First-principles data

Within PBE+D4, 15R-SiC in R3m is found to have a calculated band gap of 1.95 eV. When SiC (R3m) is measured, the band gap is 3.0 eV (15R, indirect).

Within DFT-r2SCAN, Cu2ScGaO4 in Imm2 is found to have a mean electron mass of 0.60 m_e.

Within r2SCAN+rVV10, Ta2O5 in Cmmm (+0.5% biaxial strain in the (100) plane) is found to have a volume of 13.9 Å³/atom. When unstrained Ta2O5 (Pmmm) is measured, the volume is 12.73 Å³/atom (diffraction).

Within SCAN, AlN2OTa in Fmmm (remark: doubtful) is found to have a density of states within about 0.2 eV of the Fermi level of 0.018 states/eV per atom.

OSe3Zn4 in Cm was studied in WC (remark: doubtful: it includes the strain energy of another functional's geometry), where its energy of formation equals -0.74 eV/atom.

ordered AlP0.25As0.75 in Amm2 was studied in GFN1-xTB (tight binding) (remark: without LO-TO splitting), where its top optical phonon equals 392 cm-1.

Within PW91, LuPrSn6 in P4/mmm is found to have a density of states within about 0.2 eV of the Fermi level of 1.897 states/eV per atom, a spin polarisation near the Fermi level of 72.29 % and a largest spin moment on one atom of 2.167 μB.

Within DFT (LDA), SbSn in P-6m2 is found to have a volume of 25.6 Å³/atom. In experiments on SbSn (Fm-3m), the volume is 28.79 Å³/atom (diffraction).

ordered In0.5Al0.5P0.5As0.5 in Pmm2 was studied in PET-MAD-S 1.6 (machine-learned potential), where its volume equals 24.2 Å³/atom.

Within rev-vdW-DF2, MoSeTe in P63mc (at 4 GPa) is found to have a hole mass (harmonic mean over directions) of 1.010 m_e.

Within DFT-r2SCAN, Pd5NiGe3 in Amm2 is found to have a lattice constant a of 3.529 Å, a lattice constant b of 11.44 Å, a lattice constant c of 6.487 Å, a density of 10.25 g/cm³, a mean distance to the nearest neighbour of 2.463 Å and a shortest distance from Ni to its first shell of neighbours of 2.385 Å.

Within DFT-PBEsol, Hf2MgO5 in Cmcm (-1% biaxial strain in the (010) plane) (remark: doubtful) is found to have a hole mass (harmonic mean over directions) of 0.979 m_e.

Within DFT-PBEsol, rocksalt BP is found to have a density of 3.514 g/cm³, a mean distance to the nearest neighbour of 2.145 Å, a lattice constant a of 4.290 Å and a mean distance from the B site to its 6 nearest neighbours of 2.145 Å. In experiments on BP (sphalerite, F-43m), the density is 2.97 g/cm³ (theoretical (X-ray) density).

ordered Zr0.5Ti0.5N in Pmmn was studied in DFT (LDA), where its volume equals 10.5 Å³/atom.

ClHNa2 in R-3m (+0.5% biaxial strain in the (10-10) plane) was studied in PET-OMat-S+D3(BJ) (machine-learned potential), where its lowest optical phonon at the zone centre (negative if imaginary) equals 134.9 cm⁻¹.

Within DFT-PBE, GeO6Si2 in C222 (+2% uniaxial strain along [001], other dimensions held) is found to have an energy relative to the unstrained cell of 2.826 meV/atom and a uniaxial stress, positive in tension of 3.230 GPa.

O2Ti in P3_221 was studied in DFT-HSE06, where its calculated band gap equals 4.88 eV. As measured, O2Ti (anatase, I41/amd) has a band gap of 3.3 eV (approximate value).

Within DFT-PBEsol, Li12Mn4SO11 in Amm2 (remark: not the ground state) is found to have an energy of formation of -1.75 eV/atom.

Within DFT-PBEsol, paraelectric LiNbO3 in R-3c is found to have a lattice constant a of 5.184 Å, a lattice constant c of 13.64 Å, a density of 4.642 g/cm³, a mean distance to the nearest neighbour of 1.972 Å, a shortest distance from O to its first shell of neighbours of 1.971 Å and a longest distance from O to its first shell of neighbours of 1.979 Å. Experiment gives LiNbO3 (R-3c) a = 5.138, c = 13.499 Å (diffraction). Experiment gives LiNbO3 (R3c) a density of 4.7 g/cm³ (single crystal, Li-deficient).

anti-Ruddlesden-Popper Ca4OSb2 was studied in DFT-PBEsol, where its mean electron mass equals 0.20 m_e.

Bi2GeI2 in R-3m (+2.4% biaxial strain in the (0001) plane) was studied in PBE+D3(BJ) (remark: doubtful), where its density of states within about 0.2 eV of the Fermi level equals 0.044 states/eV per atom.

Sn3GeSi2N8 in Pm (+0.75% uniaxial strain along [010]) was studied in optB88-vdW, where its mean electron mass equals 0.23 m_e.

Within DFT-r2SCAN, η2-AlCu (started as P-1) (remark: doubtful: it includes the strain energy of another functional's geometry) is found to have an energy of formation of -0.24 eV/atom. In experiments on it, the formation enthalpy is -9.5 kcal/mol, or -0.206 eV/atom (298 K).

Within DFT-PBE, Cu2O2Sr in I4_1/amd (+1% biaxial strain in the (001) plane) is found to have a lattice constant a of 5.600 Å, a lattice constant c of 9.817 Å, a density of 5.323 g/cm³, a mean distance to the nearest neighbour of 1.982 Å, a shortest distance from Cu to its first shell of neighbours of 1.866 Å and a longest distance from Cu to its first shell of neighbours of 1.866 Å. When unstrained Cu2O2Sr (I41/amd) is measured, a = 5.48, c = 9.82 Å and the density is 5.54 g/cm³ (single crystal, X-ray density, X-ray diffraction).

NSc in Fm-3m (on the lattice of InN) was studied in DFT-r2SCAN, where its bulk modulus equals 137 GPa. Measurements on NSc (Fm-3m) find a bulk modulus of 221 GPa (powder, synchrotron XRD in a diamond anvil cell to 53.9 GPa).

A nanosheet of S2Se2SnZr (-1.5% biaxial strain in its plane) was studied in DFT-HSE06 (remark: doubtful), where its electron affinity equals 6.00 eV.

ordered Al1.5In0.5O3 in R3 was studied in DFT-PBEsol, where its calculated smallest direct gap equals 3.741 eV.

Within rVV10, GaInNSb in P3m1 is found to have a volume of 21.1 Å³/atom.

MgO6Zn5 in P3m1 (-1% uniaxial strain along [1-100]) was studied in rigid-ion Morse (force field), where its volume equals 11.7 Å³/atom.

hexagonal Ge2Sb2Te5 in P-3m1 was studied in rVV10, where its volume equals 31.6 Å³/atom.

Within rev-vdW-DF2, WSSe in R3m is found to have a shear modulus (Hill average) of 38.54 GPa, a Young's modulus (Hill average) of 93.78 GPa, an elastic constant C11 of 216.8 GPa, an elastic constant C12 of 46.06 GPa and an elastic constant C13 of 14.51 GPa.

Within DFT-PBEsol, ordered ZrGe0.5Si0.5Se4 in Pmmm is found to have an energy of formation of -0.60 eV/atom.